| formula | space group | system | theory | remark | result | measured |
|---|---|---|---|---|---|---|
| ordered Al₀.₂₅Ga₀.₇₅P₀.₇₅As₀.₂₅ | Amm2 | - | PET-OMat-S (machine-learned potential) | - | E_form -0.4 eV/atom | - |
| TiSiC₂ | P3m1 | (112̄0) face, 8.1 Å film | PET-OMAD-S (machine-learned potential) | - | specific surface energy 2.0 J m-2 | - |
| Pt-Ni compound Pt₄Ni₃ | Cm | Ag at the Ni position (AgNi) (site 2 of 3), 16.7% Ag | DFT (PBEsol) | - | a-axis lattice constant 11.63 Å; b lattice parameter 2.707 Å; c-axis length 6.531 Å; ⟨d⟩ from the doped site to its 12 NNs 2.707 Å; relative change in volume per atom 3.060 % | - |
| B27 TiSi | - | Zr at the Ti position (ZrTi), 1 in 16 | PET-OMat-S (machine-learned potential) | - | energy of substitution -0.1 eV | - |
| cadmium antimonide CdSb₄ | P2₁/c | (001) face, 18.1 Å film | DFT (PBE) | - | work function Φ 4.7 eV | - |
| ordered Zn₀.₂₅Cd₀.₇₅S | P4̄3m | - | HSE06@PBE | - | calculated max. energy gap near E_F 2.123 eV; calculated ε(lowest unoccupied) − ε(highest occupied) 2.123 eV | - |
| As₂Se₃ | - | Sb at the Se position (SbSe) (site 3 of 3) in a sheet, 1 in 18 | DFT (PBE) | - | a-axis lattice constant 3.752 Å; b lattice parameter 9.725 Å; thickness between the outermost atoms 5.902 Å; ⟨d⟩ from the doped site to its 3 NNs 2.749 Å; relative change in area per atom -0.555 % | - |
| CuPt-ordered In₀.₅Al₀.₅P | - | (112̄0) face, 4.0 Å film | MACE-MPA-0 (machine-learned potential) | - | specific surface energy 0.6 J m-2 | - |
| Li2O | R-3m | Cd substituting for Li, under +1.6% of biaxial strain in the (111) plane, 1 in 16 | DFT (PBEsol) | - | a-axis lattice constant 3.294 Å; c-axis length 8.891 Å; ⟨d⟩ from the doped site to its 4 NNs 2.293 Å; relative change in volume per atom 12.92 % | - |
| rock salt LaTe | - | (110) face, 11.3 Å film | DFT (PBEsol) | - | specific surface energy 0.8 J m-2 | - |
| potassium bismuth oxide K₄Bi₂O₅ | Amm2 | - | MACE-MPA-0 (machine-learned potential) | - | mean atomic volume 23 Å³/atom | - |
| zirconium tin telluride ZrSnTe₁₀ | - | freestanding sheet | DFT (PBE) | doubtful: the cell and its end members may not have kept one structure | E_mix (reference: ZrTe₅ and SnTe₅ sheets of the same type) 9.020 meV atom⁻¹ | - |
| Al₂CS | R3̄m | neutral vacant S site (VS), 28-atom cell, from the pure elements | DFT (PBE) | doubtful: it includes the strain energy of another functional's geometry | formation enthalpy 2.1 eV | - |
| AlGa₂PAs₂ | P3m1 | (112̄0) face, 4.0 Å film | HSE06@PBE | - | valence band maximum below the vacuum level 5.9 eV | - |
| titanium osmium phosphide TiOsP | P31m | neutral vacant P site (VP) (next to 3 Os and 6 Ti), 27-atom cell, from the pure elements | DFT (PBEsol) | - | formation enthalpy 3.9 eV | - |
| CSi2 | C2/m | - | DFT (PBE) | - | a-axis lattice constant 11.28 Å; b lattice parameter 3.233 Å; c-axis length 4.891 Å; mass per unit volume 2.817 g/cm^3; mean distance to the closest neighbouring atom 1.818 Å; conventional-cell β 115.7 degrees | - |
| cadmium lead selenide Cd₃PbSe₄ | Pm3̄m | - | DFT (PBE) | - | bulk modulus B_0 55 GPa | - |
| NiSi | Pmmn | Zn substituting for Ni, under +0.75% of biaxial strain in the (001) plane, 12.5% Zn | DFT-LDA | - | density of states within about 0.4 eV of the Fermi energy 0.385 states/eV per atom | - |
| MgGeO3 | C2/m | - | DFT (PBEsol) | - | a-axis lattice constant 12.63 Å; b lattice parameter 3.037 Å; c-axis length 5.796 Å; mass per unit volume 4.425 g/cm^3; mean distance to the closest neighbouring atom 1.805 Å; conventional-cell β 101.9 degrees | MgGeO3 (ilmenite, R-3): density = 4.97 g/cm³ |
| h-WO₃ | P6/mmm | - | DFT (PBE) | - | mean atomic volume 15 Å³/atom | volume = 14.99 Å³/atom (diffraction) |
| ordered Al₀.₂₅Ga₀.₇₅N | P4̄3m | - | GFN1-xTB (tight binding) | - | Vickers hardness (empirical model) 8.029 GPa; polycrystalline longitudinal sound velocity 5.955 km s⁻¹; S-wave velocity of the polycrystalline material 3.344 km s⁻¹; Debye temperature from elastic wave velocities 474.2 K | - |
| GaAlP2 | P1 | Ge substituting for Ga (site 1 of 4), 1 in 8 | PET-MAD-S 1.6 (machine-learned potential) | - | energy of substitution 1.1 eV | - |
| AlBN₂ | Pmc2₁ | (010) face, 20.1 Å film | HSE06 hybrid DFT | - | electron affinity 2.7 eV | - |
| ordered Ga₀.₈Al₀.₂P₀.₂Sb₀.₈ | Cm | neutral vacant Sb site (VSb) (site 3 of 4), 30-atom cell | DFT (PBE) | - | calculated max. energy gap near E_F 0.294 eV; calculated ε(lowest unoccupied) − ε(highest occupied) 0.000 eV | - |